With r2SCANh, we obtain for CuCrO2 in R-3m (remark: without LO-TO splitting) a highest phonon wavenumber at q = 0 (without LO–TO splitting) of 720 1/cm. Experiment gives it a highest zone-centre phonon of 702.7 cm⁻¹ (3-layer polytype, powder, Raman).
Calculations on orthorhombic Ba₂SmInSe₅ in Cmc2₁ (geometry optimized at the r²SCAN+rVV10 level) with HISS (remark: 4f levels left out) yield a theoretical minimum direct band gap of 2.33 eV.
Calculations on monoclinic Sb₂O₅ in C2/c with MS2 yield an average volume per atom of 11.7 Å^3/atom. In experiments on it, the volume is 11.37 Å³/atom (diffraction).
With r2SCANh, we obtain for Tm2CdS4 in Fd-3m (on the r2SCAN structure) (remark: 4f levels left out) a theoretical energy gap of 2.20 eV. Experiment gives it a band gap of 2.4 eV (spinel).
Calculations on orthorhombic LaInO₃ with vdW-DF-cx yield a formation energy of -2.64 eV/atom.
With vdW-DF-cx, we obtain for Tl-2212 (Tl₂Ba₂CaCu₂O₈) a formation energy of -1.64 eV/atom.
Calculations on orthorhombic La₃LuSe₆ in Pnnm with rVV10 yield a formation energy of -1.99 eV/atom.
Calculations on gray antimony (Sb) with optB86b-vdW yield a unit cell dimension a of 4.359 Å and a c-axis lattice parameter of 11.307 Å. Measurements on Sb (R-3m) find a = 4.3, c = 11.24 Å (A7, hexagonal axes).
With r2SCAN, corrected for spin-orbit coupling, we obtain for Heusler Pd₂MnSn a formation energy of -0.52 eV/atom.
With LC-ωPBE, we obtain for Nowotny–Juza LiCdP (geometry optimized with r2SCAN) a theoretical energy gap of 5.79 eV. Measurements on LiCdP (F-43m) find a band gap of 1.3 eV (half-Heusler).
Calculations on sodalite-type Ca₄Al₆WO₁₆ in I4̄3m with r2SCAN yield an elastic constant C33 of 114 GPa, an elastic constant C44 of 56.5 GPa and an elastic constant C66 of 56.5 GPa.
Calculations on Cs2CO3 in P21/c with r2SCAN+D3 yield a unit cell dimension a of 6.074 Å, a b lattice parameter of 10.092 Å, a c-axis lattice parameter of 8.178 Å and a β of 97.52 deg.
With r2SCAN, we obtain for zinc-blende AlP in F4̄3m a static dielectric constant ε0 of 9.5. As measured, it has a static permittivity of 9.8 (300 K).
With r2SCAN, we obtain for orthorhombic Bi₂ZnB₂O₇ in Pba2 (r2SCAN-D4 optimized structure) (remark: of the electrons alone, at long wavelengths) an index of refraction (n) of 2.07 and a birefringence of 0.0679.
With LDA, we obtain for ThS in Fm-3m a formation energy of -2.01 eV/atom. Experiment gives ThS (Fm-3m) a formation enthalpy of -94.5 kcal/mol (single crystal, 298 K).
With r2SCAN, we obtain for alpha-MnMoO₄ in C2/m a Mn spin magnetic moment ms of 4.08 μ_B.
Calculations on rhombohedral YbFe₂O₄ in R3̄m with revPBE yield a formation energy of -1.72 eV/atom.
With PBE0, we obtain for orthorhombic NaBaP₃O₉ in P2₁2₁2₁ (geometry optimized with r2SCAN) a theoretical minimum direct band gap of 8.22 eV.
Calculations on L21 Ni₂HfGa with vdW-DF-cx yield a unit cell dimension a of 6.011 Å. When Ni2HfGa (Fm-3m) is measured, a = 6.045 Å (diffraction).
Calculations on cubic EuO in Fm3̄m with HSEsol yield a unit cell dimension a of 5.056 Å. Experiment gives EuO (Fm-3m) a = 5.15 Å (NaCl type).
With r2SCAN, we obtain for sinoite (Si₂ON₂) a unit cell dimension a of 8.885 Å, a b lattice parameter of 5.501 Å and a c-axis lattice parameter of 4.856 Å. Experimentally, Si2ON2 (Cmc21) has a = 8.843, b = 5.473, c = 4.835 Å (on the paper's own axes).
With MS2, we obtain for cadmoindite (CdIn₂S₄) a unit cell dimension a of 10.897 Å. Experiment gives it a = 10.82 Å.
With PBE, we obtain for cubic Fe₂VSn in Fm3̄m (remark: in its own antiferromagnetic order) a net spin moment of 0.00 μB/atom.
With revTPSS, we obtain for hexagonal Laves phase ScOs₂ an Os spin magnetic moment ms of 0.00 μ_B.
With revPBE+D3, we obtain for VCl3 in R-3 a formation energy of -1.30 eV/atom. In experiments on it, the formation enthalpy is -134 kcal/mol (298 K).
With vdW-DF-cx, we obtain for rhombohedral Na₃Li(SO₄)₂·6H₂O in R3c an elastic constant C33 of 51.8 GPa, an elastic constant C44 of 14.0 GPa and an elastic constant C66 of 16.6 GPa.
With r2SCAN, we obtain for CsCl-type HoRh a unit cell dimension a of 3.380 Å. In the lab, it shows a = 3.377 Å (CsCl type, 298 K).
With r2SCAN, we obtain for orthorhombic BeSiN2 in Pna21 an elastic constant C33 of 542 GPa, an elastic constant C44 of 168 GPa and an elastic constant C66 of 196 GPa.
With LDA, we obtain for hcp Zn (remark: without LO-TO splitting) a highest phonon wavenumber at q = 0 (without LO–TO splitting) of 170 1/cm. In the lab, Zn (P63/mmc) shows a highest zone-centre phonon of 4.57 THz (hcp, 80 K, Γ3+ mode).
With PET-OMATPES (a learned potential that was trained on r2SCAN), at its own relaxed structure and not DFT's, we obtain for cotunnite-type PbBr₂ a formation energy of -1.07 eV/atom. Measurements on it find a formation enthalpy of -278.7 kJ/mol (orthorhombic, 298 K).
Calculations on orthorhombic CsNbB₂O₆ in Pmn2₁ with PBEsol yield a formation energy of -2.57 eV/atom.
With optB86b-vdW, we obtain for cementite (Fe₃C) in Pnma a bulk modulus B of 219 GPa. Experimentally, it has a bulk modulus of 161 GPa (cementite, single crystal, 300 K, paramagnetic, equation-of-state fit, single-crystal X-ray diffraction).